{"compound": "beta-Sn3N4 (0001) surface", "system": "slab thickness = 6.9 Å", "method": "PBE", "computed band gap [eV]": 0.23, "experiment": "bulk Sn3N4 (Fd-3m): band gap = 1.6 eV (powder, soft X-ray absorption and emission spectroscopy)"}
{"compound": "InSe", "space_group": "R3m", "system": "sheet, 1 layer", "method": "LDA", "computed band gap [eV]": 1.68, "experiment": "InSe (layered, R3m): band gap = 1.25 eV (few layers, 300 K, photocurrent spectroscopy)"}
{"compound": "LiAgReI6", "space_group": "R3", "system": "sheet, 1 layer", "method": "HSE06@PBE", "computed band gap [eV]": 1.79}
{"compound": "1T-TiSSe", "space_group": "P3m1", "system": "sheet, 5 layers", "method": "PBEsol", "computed band gap [eV]": 0.00}
{"compound": "HfZr2TiO8", "space_group": "P-1", "method": "GW (G0W0 from PBE)", "computed band gap [eV]": 4.11}
{"compound": "rutile-type RuO2 (001) surface", "system": "slab thickness = 7.7 Å", "method": "vdW-DF-C09", "computed band gap [eV]": 0.00, "experiment": "bulk RuO2 (rutile, P42/mnm): band gap = 0 eV (metallic, no gap)"}
{"compound": "Nb2Mo3 (110) surface", "space_group": "C2/m, #12", "system": "slab thickness = 12.7 Å", "method": "LDA", "computed band gap [eV]": 0.00}
{"compound": "Y2TaNbO8", "space_group": "P1, #1", "method": "HSE06@PBE", "computed band gap [eV]": 4.71}
{"compound": "Si", "method": "HSE06@PBE", "computed band gap [eV]": 1.15, "experiment": "band gap = 1.12 eV (diamond cubic, 300 K, absorptance spectroscopy with Tauc analysis)"}
{"compound": "InAlS3", "space_group": "Cm", "system": "sheet, 1 layer", "method": "HSE06", "computed band gap [eV]": 2.14}
{"compound": "rutile HfO2", "space_group": "P42/mnm, #136", "method": "LDA", "computed band gap [eV]": 3.83, "experiment": "HfO2 (phase not stated): band gap = 6.0 eV (gate dielectric)"}
{"compound": "InTe", "space_group": "R3m, #160", "method": "HSE06@PBE", "computed band gap [eV]": 0.67, "experiment": "InTe (I4/mcm): band gap = 0.22 eV (polycrystal, optical absorption)"}
{"compound": "TaMoO4", "space_group": "P21/c", "method": "PBEsol", "computed band gap [eV]": 0.00}
{"compound": "WMoO6", "space_group": "Pm, #6", "system": "freestanding sheet, 2-layer stack", "method": "HSE06@PBE", "computed band gap [eV]": 2.23}
{"compound": "Cs2PbCdCl6", "space_group": "P4/mmm, #123", "method": "r2SCAN", "computed band gap [eV]": 2.50}
{"compound": "MgAs2O6 (100) surface", "space_group": "P42/mnm, #136", "system": "slab thickness = 8.9 Å", "method": "HSE06@PBE", "computed band gap [eV]": 3.45}
{"compound": "PdNiSi2 (100) surface", "space_group": "Pmn21, #31", "system": "slab thickness = 10.2 Å", "method": "LDA", "computed band gap [eV]": 0.00}
{"compound": "CaAg", "space_group": "Cmcm, #63", "method": "LDA", "computed band gap [eV]": 0.00}
{"compound": "TiNiGeSi", "space_group": "Pmn21, #31", "method": "PBEsol", "computed band gap [eV]": 0.00}
{"compound": "Hg2ZnCdTe4", "space_group": "I-42m", "method": "PBEsol", "computed band gap [eV]": 0.00}
{"compound": "TiTaAl4", "space_group": "P2/m, #10", "method": "LDA", "computed band gap [eV]": 0.00}
{"compound": "Be3ZnO4", "system": "thin (010)-oriented layer, thickness t ≈ 10 Å (ordered-cell indices)", "method": "PBEsol", "computed band gap [eV]": 0.00}
{"compound": "Sn7ZnO8", "space_group": "Cm", "method": "HSE06@PBE", "computed band gap [eV]": 1.29}
{"compound": "α-PbO", "space_group": "P4/nmm", "system": "sheet, 2 layers", "method": "PBE0@PBE", "computed band gap [eV]": 3.58, "experiment": "bulk PbO (α-PbO litharge, tetragonal, P4/nmm): band gap = 1.92 eV"}